Computed values

compound  space group  case  method  remark  magnetic moment [μB per atom]  experiment
UCu2Ge2  I4/mmm  -  r2SCAN+SOC  -  0.52  saturation moment per atom = 0.176 μB
cubic ferroferric oxide  -  +4.5% shear, axes [110] and [001]  HSE06  -  0.57  unstrained Fe3O4 (spinel, Fd-3m): saturation moment per atom = 0.6 μB (from saturation magnetisation)
monoclinic MnFe3B4 (manganese iron boride)  C2/m  -  HISS  -  1.26  -
tetragonal Fe-Co-Sn compound Fe4CoSn4  I4/m  -  r²SCAN  -  1.30  -
Hf2Co2Pt  P4/mbm  -  AM05  -  0.10  -
orthorhombic Gd-Pt-Hg-Ga compound Gd4PtHg2Ga  Pmmm  -2.25% uniaxial deformation along [010]  r²SCAN  -  3.68  -
rhombohedral LaTi2FeO6 (lanthanum titanium iron oxide)  R3  -  GGA-PBEsol  -  0.30  -
tetragonal Cs2CuF4 (cesium copper fluoride)  I4/mmm  -  r2SCAN+SOC  -  0.14  -
hexagonal neptunium tribromide (NpBr3)  P63/m  -  HSE03  -  1.00  -
orthorhombic Mn-Ru-Pt-Pd compound MnRu8Pt2Pd  Amm2  -  r2SCAN+rVV10  not the ground state  0.24  -
rosiaite-type nickel antimonate  -  -  PBEsol+SOC  -  0.22  -
U2Ni2In  P4/mbm  +2.4% biaxial strain in the (001) plane  LDA  -  0.42  -
rhombohedral Na2MnTeO6  R3  magnetic moments reversed on every other (10-10) plane  TM  -  0.00  -
orthorhombic CrV2CN2  Fmmm  -0.5% biaxial strain parallel to (001)  HSE06  -  0.16  -
CoRh4  I4/m  on the lattice of IrRh4  optB88-vdW  -  0.42  -
trigonal Mo2VSe2Te4  P3m1  -  HSE06  -  0.11  -
rhombohedral FeTlO3 (iron thallium oxide)  R-3  +2.25% shear, axes [1-100] and [11-20]  HSE06  -  0.01  -
tetragonal Co-Pt-Ni compound Co4PtNi4  I4/mmm  -1.2% uniaxial deformation along [100]  GGA-PBEsol  -  1.05  -
spinel nickel germanate  -  under 7.5 GPa pressure  AM05  -  0.57  -
trigonal Hf-Mn-Ga compound HfMn3Ga8  P3m1  under 1.5 GPa pressure  GGA-PBEsol  -  0.78  -
Li2MnSnS4  Pc  -  PBEsol+U  -  0.62  -
triclinic C12H10CuN12  P-1  +1.5% biaxial strain parallel to (001)  HSE06+D3(BJ)  -  0.03  -
orthorhombic Fe-Pt-Ni compound Fe4PtNi  Cmmm  -  WC  -  1.82  -
Pu4As3P  Pm-3m  +1.5% biaxial strain in the (001) plane  r²SCAN  doubtful: the cells may be in different spin or electronic states, so their differences needn't come from the stated change  2.50  -
hexagonal Pd-Co compound Pd3Co  P63/mmc  -  GGA-PBEsol  -  0.78  Pd3Co (alloy, Fm-3m): saturation moment per atom = 0.85 μB (magnetic induction)
wolframite-type iron tungstate  -  +0.75% biaxial strain parallel to (001)  r²SCAN  -  0.67  -
rhombohedral Zr-Ir-Co compound Zr2IrCo  R-3m  +1.5% shear, axes [110] and [001]  r²SCAN  -  0.00  -
tetragonal Fe-Ni-Zn compound Fe2Ni5Zn  I4/mmm  -  GGA-PBEsol  -  0.91  -
cubic Ti-Fe-Ir compound TiFe4Ir  F-43m  -2.4% uniaxial deformation along [001]  r²SCAN  doubtful  1.68  -
rhombohedral CdMn3Se2Te2  R3m  -  HSE06  not the ground state  1.88  -
monoclinic Hf2TiTaO8 (hafnium titanium tantalum oxide)  C2/m  -  vdW-DF2  -  0.08  -
rhombohedral Sn2Mn3S3Se2  R3m  -  r²SCAN  -  1.42  -